DFT results

Al₇Ni₃Pt₂Co₂ [P4/mmm, #123], under biaxial strain of +2% in the (001) plane / HSE / computed band gap: 0.00 eV
SnPbO₃ [R3̄, #148] / HSE12s / computed band gap: 4.29 eV; vs experiment: SnPbO3 (Fd-3m): band gap 2.8 eV (powder, UV-vis diffuse reflectance)